Computed values

## Cs<sub>2</sub>O (dicesium oxide) (R-3m, rhombohedral), strained +4.5% in shear between [0001] and [1-100]
PBE+D3 results
calculated E<sub>g</sub>^dir: 1.661 eV
measured: unstrained Cs2O (R-3m): smallest direct gap = 2.2 eV (powder, 4.2 K, optical absorption)

## Cu2InAlO4 (P-3m1), -1.5% uniaxial strain along [0001]
r²SCAN+D3(BJ) results
calculated E<sub>g</sub>^dir: 1.737 eV